trigonal ordered Hf1.5Ti0.5NbN3 [P-3m1] was studied in WC, where its electronic density of states near the Fermi level (within about 0.4 eV) equals 0.367 states/eV per atom.
Within revPBE, tetragonal ordered Ba0.5Ca0.5HfO3 [P4/mmm] is found to have a calculated smallest valence-to-conduction band gap at the same k-point of 4.040 eV.
Within BLYP, rhombohedral ordered Sc0.4In0.4Ga0.2N [R3m] (under biaxial strain of +0.75% in the (0001) plane) is found to have a me* of 0.15 mₑ.
Within r²SCAN, Hf2TiGeO8 [P2] (+0.75% uniaxial strain along [001]) (remark: doubtful) is found to have a me* of 1.28 mₑ.
InGaSbAs [P3m1] was studied in PBE+SOC, where its calculated band gap equals 0.0 eV.
rhombohedral La2PbHfO6 [R-3] (under biaxial strain of +1.5% in the (0001) plane) was studied in PBE, where its unit cell dimension a equals 6.299 Å, its unit-cell parameter c equals 14.77 Å, its crystal density equals 7.454 g/cm³, its avg. NN distance rNN equals 2.216 Å, its minimum distance from O to its nearest neighbors equals 2.111 Å and its maximum first-shell bond length around oxygen equals 2.111 Å.
cubic Ca2AlBiO6 [Fm-3m] was studied in r²SCAN, where its calculated smallest valence-to-conduction band gap at the same k-point equals 1.267 eV.
Within PBE, Hg2STe [P4/mmm] (on the lattice of Eu2STe) is found to have a frequency of the lowest Γ-point optical mode (negative values denote imaginary frequencies) of -91.08 cm-1.
rock-salt VC [Fm-3m] was studied in LDA, where its V/N equals 9 Å^3/atom. Measurements on it find a volume of 9.14 Å³/atom (diffraction).
W4S5Se3 [Pm] (+3% biaxial strain in the (001) plane, other dimensions held) was studied in PBE+D3(BJ), where its hole effective mass (harmonic mean over directions) equals 0.641 mₑ, its E_strain equals 26.09 meV per atom and its average in-plane stress (tensile positive) equals 7.359 GPa.
Within PBE, cubic HfCo2 [Fd-3m] (under an applied pressure of 3 GPa) (remark: without LO-TO splitting) is found to have a highest Γ-point phonon frequency of 327 cm-1.
Within PBE+U, orthorhombic Tl5MnO4 [Pmn21] is found to have a unit cell dimension a of 9.395 Å, a b-axis length of 8.232 Å and a unit-cell parameter c of 6.762 Å.
Within PET-MAD-S 1.6 (machine-learned potential), orthorhombic ordered Sn0.5Ge0.5 [F222] (under biaxial strain of -2.4% in the (100) plane) is found to have a V/N of 23 Å^3/atom.
InBSb2 [R3m] was studied in PBE, where its electronic density of states near the Fermi level (within about 0.2 eV) equals 0.173 states/eV per atom and its avg. Fermi velocity vF equals 4.288 10⁵ m/s.
chalcopyrite CdSiAs2 was studied in PBE, where its V/N equals 25 Å^3/atom.
A sheet of SnI2 (on the lattice of GeI2) was studied in WC, where its me* equals 0.25 mₑ.
Within PET-OMat-S (machine-learned potential), cubic AgSe3 [Im-3m] (remark: without LO-TO splitting) is found to have a highest Γ-point phonon frequency of 134 cm-1.
Within vdW-DF-cx, cubic LuH2 (under biaxial strain of +1.5% in the (110) plane) is found to have a V/N of 10 Å^3/atom. In the lab, unstrained LuH2 (Fm-3m) shows a volume of 10.62 Å³/atom (diffraction).
NbWS2Te2 [P3m1] was studied in PBE+D3(BJ), where its V/N equals 21 Å^3/atom.
orthorhombic In3GaNSb3 [Amm2] was studied in PBEsol, where its V/N equals 27 Å^3/atom.
rhombohedral HfTaV4 [R-3m] was studied in PET-MAD-S 1.6 (machine-learned potential), where its E_f equals 0.0 eV atom⁻¹.
cubic ZnFe2Se4 [Fd-3m] was studied in PBE (remark: not the ground state), where its E_f equals -0.3 eV atom⁻¹.
orthorhombic CsCu2F3 [Cmcm] was studied in WC, where its me* equals 1.25 mₑ.
MnO [R-3m] was studied in PBEsol, where its maximum site-projected spin moment equals 4.263 Bohr magnetons. In experiments on it, the ordered moment is 4.7 μB (NaCl type, rhombohedrally distorted, for Mn).